Calculated properties

With HSE06, we obtain for Ru3Rh [Pmm2] a calculated band gap Eg of 0.0 eV. With HSE06, we obtain for Na6TePo2 [#71] a calculated band gap Eg of 2.2 eV. With HSE06, we obtain for NKN [#6] ((001)-plane biaxial strain: -0.75%) a calculated band gap Eg of 3.5 eV. With OFR2, we obtain for Mn2OsSi [Pmmm] (-1.2% biaxial strain in the (100) plane) (remark: doubtful) a calculated band gap Eg of 0.0 eV. Calculations on ScAlN2 [P-4m2] (-2% biaxial strain in the (001) plane) with evGW0@r2SCAN (remark: doubtful: the pseudopotential, basis or grid may have caused an error) yield a calculated band gap Eg of 3.7 eV. With HSEsol, we obtain for MgInBi [#216] (remark: doubtful: the gap is so narrow that the bands may be crossed or inverted) a calculated band gap Eg of 0.0 eV. Calculations on Ga3Al3B2As8 [R3m] (on the lattice of Ga3Al3B2P8) with HISS+SOC yield a calculated band gap Eg of 1.2 eV. With PBEsol, we obtain for Ta2NbRu [P4/mmm] (-0.75% biaxial strain in the (100) plane) a calculated band gap Eg of 0.0 eV. Calculations on Ba2SrZnS4 [#10] with HSE06 yield a calculated band gap Eg of 2.6 eV. With rVV10, we obtain for Ag2CdGeSe2Te2 [Fmm2] a calculated band gap Eg of 0.0 eV. With LDA, we obtain for Ca2AgCuP2 [#187] a calculated band gap Eg of 0.0 eV. With r2SCAN, we obtain for AgRhSe2 [R3m] a calculated band gap Eg of 0.5 eV. Calculations on W5Mo4 [#139] ((100)-plane biaxial strain: -2%) with HSE06 yield a calculated band gap Eg of 0.0 eV. With HSE06, we obtain for Ca2HgO2Cl2 [#12] a calculated band gap Eg of 4.9 eV. Calculations on B-divanadium pentoxide [#15] (strained +4.5% in shear between [001] and [010]) with HSE06 yield a calculated band gap Eg of 2.7 eV. In the lab, unstrained V2O5 (Pmmn) shows an optical gap of 2.31 eV (powder, diffuse reflectance). With HISS, we obtain for VMo3N4 [#187] (strained +1.2% in shear between [0001] and [1-100]) a calculated band gap Eg of 0.0 eV. Calculations on CoPtSi [#216] (with the lattice vectors of IrPtSi) with HSE06 yield a calculated band gap Eg of 0.0 eV. With PBEsol, we obtain for YInSc2Te2 [P4mm] a calculated band gap Eg of 0.0 eV. With DSH, we obtain for Bi3S3O2 [#139] ((001)-plane biaxial strain: +2.4%) a calculated band gap Eg of 0.8 eV. With HISS, we obtain for LaInSb2Te6 [#44] a calculated band gap Eg of 0.0 eV. Calculations on LiAlSiO4 [I-4] with HSE06 yield a calculated band gap Eg of 7.1 eV. With HSE03, we obtain for LiMgAu2 [#65] a calculated band gap Eg of 0.0 eV. With HSE06, we obtain for Y4ZnGa3 [#123] a calculated band gap Eg of 0.0 eV. Calculations on SbF3 [Ama2] (at 0.5 GPa) with evGW0@r2SCAN yield a calculated band gap Eg of 7.3 eV. Experiment gives SbF3 (Ama2) at ambient pressure an optical gap of 4.3 eV (UV-vis-NIR absorption edge). Calculations on RbSnSb [#156] with M06-SX yield a calculated band gap Eg of 0.5 eV. With HSE06, we obtain for strontium dioxide [#71] (under uniaxial strain of +2% in the [100] direction) a calculated band gap Eg of 4.3 eV. With HSE06, we obtain for Zr4AuGe [I422] a calculated band gap Eg of 0.0 eV. Calculations on YCoH6 [#166] with PBEsol yield a calculated band gap Eg of 1.2 eV. Calculations on Rb2Ag2SeTe [#187] ((10-10) in-plane biaxial strain of -3%, no out-of-plane cell relaxation) with HSE06 yield a calculated band gap Eg of 0.7 eV. Calculations on discandium trisulfide [#12] with M08-HX yield a calculated band gap Eg of 4.3 eV. Measurements on Sc2S3 (Fddd) find a band gap of 2.8 eV. Calculations on zinc monosulfide [#160] with MS2 yield a calculated band gap Eg of 2.6 eV. Experiment gives ZnS (phase not stated) a band gap of 3.8 eV (direct). With DD-r2SCANH, we obtain for Al4TeSeS2 [#160] a calculated band gap Eg of 1.6 eV.